{"formula": "half-Heusler ScNiSb", "sg": "F-43m", "case": "(110) surface, 10.7 Å film", "xc": "PBEsol", "E_surf [J m-2]": 1.59}
{"formula": "ordered Ga0.5Al0.5As", "sg": "Pmn21", "case": "(100) surface, 8.0 Å thick layer", "xc": "LDA", "E_vac − E_VBM [eV]": 5.38}
{"formula": "In2S2Se", "sg": "C2", "xc": "PBE", "a-axis lattice constant [Å]": 11.70, "lattice constant b [Å]": 6.784, "cell length c [Å]": 7.164, "∠(a, c) of the conventional cell [degrees]": 122.2}
{"formula": "ordered Li3OCl0.5Br0.5", "sg": "P4/mmm", "case": "neutral oxygen vacancy defect, 30 atoms/cell", "xc": "r2SCAN+D3(BJ)", "theoretical widest band gap in the vicinity of the Fermi level [eV]": 3.037, "theoretical HOMO-LUMO gap [eV]": 1.994}
{"formula": "Ba2SrCl6", "sg": "P-62m", "xc": "MACE-MPA-0 (machine-learned potential)", "incompressibility [GPa]": 33}
{"formula": "GeBi2Te4", "sg": "R3m", "case": "freestanding sheet, thickness of 2 layers", "xc": "LDA+SOC", "remark": "doubtful", "workfunction [eV]": 5.39}
{"formula": "aluminium", "case": "(110) surface, 12.8 Å thick layer", "xc": "rSCAN", "workfunction [eV]": 4.27, "measured": "work function = 4.28 eV (fcc, (110) face)"}
{"formula": "anti-CdI2-type ditantalum carbide", "xc": "PBEsol", "D(E) averaged from about 0.2 eV below to about 0.2 eV above EF [states/eV per atom]": 0.237, "average Fermi velocity [10⁵ m/s]": 4.186}
{"formula": "alpha-mercury diiodide", "sg": "P42/nmc", "case": "freestanding sheet, thickness of 5 layers", "xc": "r2SCAN+D4", "E_vac − E_VBM [eV]": 6.26}
{"formula": "Li-Mg compound Li2Mg", "sg": "Cmcm", "case": "(100) surface, 4.9 Å thick layer", "xc": "PBE", "D(E) averaged from about 0.2 eV below to about 0.2 eV above EF [states/eV per atom]": 0.585}
{"formula": "magnesium cadmium mercury oxide MgCd2Hg3O6", "sg": "Cm", "xc": "SevenNet-l3i5 (machine-learned potential)", "Voigt–Reuss–Hill shear modulus [GPa]": 14.34, "modulus of elasticity (Hill average) [GPa]": 40.67, "maximum zone-centre phonon frequency ω_max of the modelled cell [cm⁻¹]": 478.6, "ν (Hill average)": 0.418, "polycrystalline longitudinal sound velocity [km s⁻¹]": 3.622, "transverse acoustic velocity vT in polycrystalline form [km s⁻¹]": 1.360}
{"formula": "ordered PtSe1.25S0.75", "case": "freestanding sheet", "xc": "optB88-vdW", "remark": "doubtful: it includes the strain energy of another functional's geometry", "alloy formation energy referenced to the corresponding PtS2 and PtSe2 sheets [meV/atom]": 5.170}
{"formula": "silicon(IV) oxide", "sg": "R32", "xc": "PBE", "ΔHf [eV/atom]": -2.78, "measured": "SiO2 (alpha quartz, P3121): formation enthalpy = -910.94 kJ/mol"}
{"formula": "δ-dinickel silicide", "case": "(100) surface, 7.5 Å thick layer", "xc": "MACE-MPA-0 (machine-learned potential)", "E_surf [J m-2]": 1.89}
{"formula": "Li-Ag-Sn compound Li2AgSn", "sg": "Fm-3m", "case": "(110) surface, 8.9 Å thick layer", "xc": "PBE", "remark": "doubtful: it includes the strain energy of another functional's geometry", "E_surf [J m-2]": 0.55}
{"formula": "gallium bismide", "sg": "P4/nmm", "case": "(001) surface, 18.8 Å thick layer", "xc": "PBE", "workfunction [eV]": 4.30}
{"formula": "Na2NbSbO6", "sg": "R3", "xc": "MACE-MPA-0 (machine-learned potential)", "Voigt–Reuss–Hill shear modulus [GPa]": 34.24, "modulus of elasticity (Hill average) [GPa]": 88.16, "maximum zone-centre phonon frequency ω_max of the modelled cell [cm⁻¹]": 692.1, "energy relative to the composition-weighted average of NaNbO3 and NaSbO3 in their R-3 forms [meV/atom]": 43.04, "ν (Hill average)": 0.287, "polycrystalline longitudinal sound velocity [km s⁻¹]": 5.123}
{"formula": "clausthalite (lead monoselenide)", "case": "(110) surface, 8.8 Å thick layer", "xc": "RPBE", "electron affinity χ [eV]": 3.33, "measured": "PbSe (Fm-3m): electron affinity = 4.2 eV"}
{"formula": "CdZn2S2Se", "sg": "F222", "xc": "PBE", "volume [A^3/atom]": 23.2}
{"formula": "wurtzite ZnTe", "sg": "P63mc", "case": "(10-10) surface, 3.7 Å film", "xc": "PBE+D4", "theoretical smallest direct gap [eV]": 2.256, "measured": "ZnTe (P63mc): band gap = 2.3 eV (nanostructure, micro-photoluminescence of single nanowires at room temperature)"}
{"formula": "Na-Bi compound NaBi", "case": "(110)-oriented film, t_film ≈ 12 Å, surface ∥ parent {100}_cubic, outermost Na → Ag", "xc": "PBEsol", "avg. NN distance rNN [Å]": 3.116, "separation of the outermost nuclei along the surface normal [Å]": 9.765, "nearest-neighbour separation between a substitutional atom and the host film [Å]": 2.930}
{"formula": "Si4Ge2As3P3", "case": "freestanding sheet", "xc": "PBE", "ΔHf [eV/atom]": -0.08}
{"formula": "zirconium platinum silicide ZrPtSi", "sg": "Pnma", "case": "neutral silicon-on-platinum antisite, vs. pure elements, 24 atoms/cell", "xc": "RPBE", "remark": "doubtful: it includes the strain energy of another functional's geometry", "E_form [eV]": 2.14}
{"formula": "K5NaAu2O2", "sg": "I4/mmm", "xc": "MACE-MPA-0 (machine-learned potential)", "incompressibility [GPa]": 21}
{"formula": "W-Pb compound WPb2", "sg": "P6222", "case": "(0001) surface, 10.2 Å thick layer", "xc": "PBE", "avg. NN distance rNN [Å]": 2.884, "slab thickness between the outermost nuclei [Å]": 8.222, "shortest interatomic contact [Å]": 2.729}
{"formula": "Li2Ga2Se3S", "sg": "Cm", "case": "(010) surface, 5.9 Å film", "xc": "PBE+D3", "E_vac − E_VBM [eV]": 5.80}
{"formula": "ordered Si0.25Ge0.75O2", "sg": "C2", "xc": "PBEsol", "energy relative to the composition-weighted average of SiO2 and GeO2 in their P41212 forms [meV/atom]": 7.594}
{"formula": "BaNCSCl", "sg": "P21/m", "xc": "MACE-MPA-0+D3(BJ) (machine-learned potential)", "volume [A^3/atom]": 23.6, "measured": "volume = 23.32 Å³/atom (diffraction)"}
{"formula": "FeCoPd", "sg": "I4mm", "case": "(110) surface, 9.7 Å film", "xc": "PBEsol", "E_surf [J m-2]": 2.24}
{"formula": "tungsten molybdenum silicide W2MoSi6", "sg": "I4/mmm", "case": "(110) surface, 6.8 Å thick layer", "xc": "r2SCAN", "theoretical electronic band gap [eV]": 0.00}
{"formula": "lautite (CuAsS)", "sg": "Pnma", "case": "cobalt on the copper site, 1 out of 8", "xc": "PBE", "D(E) averaged from about 0.4 eV below to about 0.4 eV above EF [states/eV per atom]": 0.185, "DOS spin polarization near EF [%]": -33.90, "net spin magnetisation per cell [Bohr magnetons]": 1.867, "maximum atom-resolved spin moment [Bohr magnetons]": 1.480}
{"formula": "nickel lead phosphide NiPb3P4", "sg": "I-42m", "case": "(100) surface, 14.8 Å thick layer", "xc": "r2SCAN", "remark": "doubtful: it includes the strain energy of another functional's geometry", "E_surf [J m-2]": 0.32}